First-principles data

With PBEsol, we obtain for triclinic ordered Si0.5Ge0.5O2 [P1] an ε(0) of 5.5. Calculations on Mo2IrRh [P4/mmm] with MACE-MPA-0 (machine-learned potential) yield a GH of 172.3 GPa, a VRH Young's modulus of 436.1 GPa, a C11 of 478.6 GPa, a C12 of 242.6 GPa, a C13 of 202.5 GPa and a C33 of 543.3 GPa. With LDA, we obtain for monoclinic Mg2Ni [C2/m] a D(E) averaged from about 0.4 eV below to about 0.4 eV above EF of 0.474 states/eV per atom. With PBEsol+D3(BJ), we obtain for monoclinic Ca5B3O9F [Cm] (+1.5% [010] uniaxial strain) a calculated energy band gap of 4.19 eV. With r2SCAN, we obtain for delafossite CuInO2 (-0.5% [0001] uniaxial strain) a calculated minimum vertical band gap of 1.181 eV. With EAM (force field), we obtain for orthorhombic ZrTiW [Imma] (remark: doubtful: it relaxed to a cell whose proportions differ from the given one's by over 8%; without LO-TO splitting) a top zone-centre optical mode of 404 cm^-1. With PET-OMat-S (machine-learned potential), we obtain for hexagonal MgLaZn [P-62m] a formation enthalpy of -0.27 eV per atom. With PBEsol, we obtain for triclinic CdPb3Ga4O10 [P1] a Debye temperature (elastic) of 263.9 K. Calculations on rhombohedral Ga5B3As8 [R3m] with PET-MAD-S 1.6 (machine-learned potential) yield a formation enthalpy of -0.13 eV per atom. Calculations on orthorhombic MgLa2 [Cmcm] (+0.5% isotropic strain within the (001) plane) with r2SCAN yield a longest La–neighbour distance in the first coordination sphere of 4.193 Å and a (001) out-of-plane strain of -0.306 %. When IrSn (P63/mmc) at ambient pressure is measured, the volume is 19.05 Å³/atom (diffraction). Calculations on NiAs-type IrSn [P63/mmc] (at 1.5 GPa) with GAM yield a cell volume per atom of 20.1 A^3/atom. Calculations on Ga2TeSe [P-6m2] (+2.4% uniaxial strain along [11-20]) with r2SCAN+D3(BJ) yield an energy relative to the unstrained structure of 3.805 meV per atom and a σ_uniaxial (tensile > 0) of 1.813 GPa. With EAM (force field), we obtain for orthorhombic Pd4Pt [Fmmm] a max. Γ phonon freq. (computed cell) of 212.1 cm^-1. Calculations on trigonal TlGa3Al2As6 [P3m1] with PBEsol (remark: without LO-TO splitting) yield a top zone-centre optical mode of 362 cm^-1. With vdW-DF3-opt1, we obtain for tetragonal WPd4 [I4/m] a D(E) averaged from about 0.2 eV below to about 0.2 eV above EF of 0.755 states/eV per atom. With HSE06, we obtain for orthorhombic W2V3 [Fmmm] (at the lattice parameters of Ta2V3) (remark: without LO-TO splitting) a top zone-centre optical mode of 258 cm^-1.